Calculated properties

Crystal & Symmetry & Case & Theory & Remark & Result & measured \\
\hline
Hg$_{2}$GeSiAs$_{4}$ & I-42m & - & LDA & - & electronic DOS in a window of about ±0.2 eV centered on the Fermi energy 0.218 states/eV per atom & - \\
RhAl$_{3}$ & Pm-3n & - & HSE06 & doubtful: it includes the strain energy of another functional's geometry & energy per atom referenced to the P63/mmc structure 65.95 meV per atom & - \\
MoPdNi2Ge2 & P4mm & -1% uniaxial strain along [001] & r²SCAN & - & calculated electronic band gap 0.00 eV & - \\
Sr$_{2}$ZnGa$_{3}$ & Cm & - & LDA & - & electronic DOS in a window of about ±0.2 eV centered on the Fermi energy 0.380 states/eV per atom & - \\
NaCd$_{2}$ScSe$_{3}$S & Cm & - & r²SCAN & - & electron band mass 0.32 mₑ & - \\
NaRhSe$_{2}$ & R-3m & - & HSE06 & - & calculated electronic band gap 1.61 eV & - \\
Ca$_{2}$InGaN$_{2}$ & P4mm & at a pressure of 9 GPa & HSE06 & - & softest optical mode frequency at q = 0 (negative if unstable) 120.1 cm⁻¹ & - \\
SrMoIr & P4/nmm & - & HSE06 & without LO-TO splitting & highest Γ-point phonon frequency 268 cm⁻¹ & - \\
RbCsAuBi & Ama2 & - & PBEsol & without LO-TO splitting & highest Γ-point phonon frequency 150 cm⁻¹ & - \\
Cs$_{2}$SrMgBi$_{2}$ & P-4m2 & - & HSE12 & - & softest optical mode frequency at q = 0 (negative if unstable) 39.20 cm⁻¹ & - \\
Sr$_{2}$CrNbO$_{6}$ & C2/m & ε_[010] = +1%, uniaxial & PET-OMat-S+D3(BJ) (machine-learned potential) & not the ground state & average volume per atom 12.6 Å³/atom & - \\
cubic Laves phase NbCo$_{2}$ & - & - & PBEsol & - & softest optical mode frequency at q = 0 (negative if unstable) -79.39 cm⁻¹ & - \\
LaTiTaO$_{6}$ & P-31c & - & LDA & doubtful: it includes the strain energy of another functional's geometry & E$_{f}$ -3.54 eV per atom & - \\
W$_{3}$Mo$_{5}$ & P4mm & - & EAM (force field) & - & bulk elastic modulus 284 GPa & - \\
Ba$_{2}$Al$_{3}$Ag & R-3m & - & SevenNet-l3i5 (machine-learned potential) & - & softest optical mode frequency at q = 0 (negative if unstable) -47.78 cm⁻¹ & - \\
Sr$_{2}$CuO$_{3}$ & Immm & - & PBEsol+DMFT & doubtful: the run may have ended in a false, metastable or unconverged electronic or spin state & largest long-lived d-shell local moment in the paramagnetic state 0.137 μ_B; mass enhancement m*/m 1.612 & - \\
Be$_{2}$ZnCdSe$_{4}$ & I-4 & - & r²SCAN+D4 & - & electron band mass 0.20 mₑ & - \\
B2 RuAl & Pm-3m & +1.5% biaxial strain in the (110) plane & PBEsol & - & electronic DOS in a window of about ±0.2 eV centered on the Fermi energy 0.801 states/eV per atom; average electron speed at the Fermi level 5.526 10⁵ m/s; elastic strain energy 7.604 meV per atom; ⟨σ$_{∥}$⟩ (tension positive) 5.960 GPa & - \\
Mg$_{2}$Sb$_{2}$O$_{7}$ & C2/m & - & optB86b-vdW+U & - & electron band mass 0.34 mₑ & - \\
Mo$_{2}$WTiSi$_{4}$ & Pmm2 & - & MACE-MPA-0 (machine-learned potential) & doubtful: it relaxed to a cell whose proportions differ from the given one's by over 8%; without LO-TO splitting & highest Γ-point phonon frequency 348 cm⁻¹ & - \\
BaBi & P-62m & - & PBEsol & - & bulk elastic modulus 28 GPa & - \\
MoNi$_{2}$Al & P4/mmm & - & SCAN+rVV10 & - & calculated electronic band gap 0.00 eV & - \\
Ti2V2CN & Imm2 & - & MACE-MPA-0 (machine-learned potential) & - & G$_{VRH}$ 97.73 GPa; Hill-averaged Young's modulus 251.5 GPa; ν (Hill average) 0.286; polycrystalline P-wave velocity 8.002 km/s; transverse sound velocity v$_{t}$ of the polycrystalline aggregate 4.377 km/s; Debye temperature from elastic constants 632.4 K & - \\
Cu$_{3}$Sn & P6$_{3}$/mmc & (11-20) plane strained biaxially by +3% & HISS & - & average volume per atom 14.8 Å³/atom & unstrained Cu3Sn (Cmcm): volume = 14.29 Å³/atom (293 K, diffraction) \\